DFT results

r2SCAN+U+rVV10 predicts that hexagonal MoO3 in #176 has a mean atomic volume of 15.0 Å^3/atom. In experiments on MoO3 (Pnma), the volume is 12.69 Å³/atom (diffraction).
r2SCAN+U predicts that orthorhombic Ba16Cu7ThHfTe7O48 in #38 (remark: the magnetic order is undecided) has a maximum atomic magnetic moment μ_max of 0.72 Bohr magnetons, a magnetisation μ0M of 0.01 T and a ferromagnetic stabilization energy relative to the lowest competing magnetic order of -10 meV per magnetic atom.
the study of doping limits (r2SCAN, against HSE06's band edges) gives cubic Mg24Zn7RuO32 in #221 an n-type Fermi-level limit below EC of 2.45 eV.
HSE gives HfZr3O8 in P-1 a calculated Eg of 5.29 eV.
r²SCAN gives the (11-23) surface of Ti2FeAl3 in R-3m a work function φ of 4.21 eV.
r²SCAN gives tetragonal HfPd5Pb2 in #139 a mass per unit volume of 11.56 g/cm^3, a cohesive energy of the solid of 4.58 eV/atom and a total density of states (TDOS) at EF of 0.306 per eV per atom.
r²SCAN gives the (221) surface of cubic Ni2ZrAl in #225 (without spin polarization) a work function φ of 3.60 eV.
r²SCAN predicts that tetragonal YZn(PO4)(SO4) in #119 has a K0 of 120 GPa.
r²SCAN predicts that the (11-20) surface of trigonal Ho2ScHfRe4Os4 in #156 has a work function φ of 4.10 eV.
r²SCAN predicts that the (110) surface of cubic CuAl in #221 has a work function φ of 4.44 eV.
r2SCAN0 predicts that orthorhombic Ba7Ca8CdO16 in #31 has a net spin moment of 0.00 μ_B/atom.
r²SCAN gives monoclinic YMg2TaO6 in #7 a mass per unit volume of 6.17 g/cm^3, a signed distance to the hull of all other phases (positive above) of 72 meV per atom and a cohesive energy of the solid of 6.50 eV/atom.
r²SCAN gives LaCo2Al9 in I41/amd a shear modulus G of 64 GPa and an E of 160 GPa.
r²SCAN gives the (0001) surface of rhombohedral PdHfTi2S6 in #148 a meta-GGA (r2SCAN) adsorption energy for *F of 0.84 eV.
r²SCAN predicts that NH4SmI4 in P2/c has a mean atomic volume of 29.9 Å^3/atom.
r2SCAN+rVV10 predicts that monoclinic CaYGaGeO6 in #7 has a ΔHf of -2.82 eV/atom.